## In3Al3N4As2 (P3m1)
PET-OMat-S (machine-learned potential) results
volume: 17.0 Å³/atom

## 1T-WS2 (No. 164)
LDA (VWN) results
remark: doubtful: it includes the strain energy of another functional's geometry
energy relative to the trigonal prismatic (2H) structure: 303.6 meV/atom

## Ga2 Hg1 Mn1 Sr1 (No. 123)
r²SCAN results
magnetic moment: 0.31 μB/atom

## C4 Si1 Ta2 W1 (No. 156), +0.75% biaxial strain in the (0001) plane
r²SCAN results
volume: 13.0 Å³/atom

## Cr1 S1 (No. 194)
r²SCAN+rVV10 results
remark: not the ground state
volume: 16.5 Å³/atom
experiment: volume = 14.81 Å³/atom (diffraction)

## Ba1 Li2 O4 Si1 (No. 121), -1% biaxial strain in the (100) plane
r²SCAN results
remark: doubtful
hole mass (harmonic mean over directions): 1.224 m_e

## Cr2 Mo1 S2 Se4 (No. 156)
r²SCAN+rVV10 results
volume: 19.2 Å³/atom

## Ba2 In4 Ir1 Pt1 (No. 38)
GGA-PBEsol results
remark: doubtful
density of states within about 0.2 eV of the Fermi level: 0.387 states/eV per atom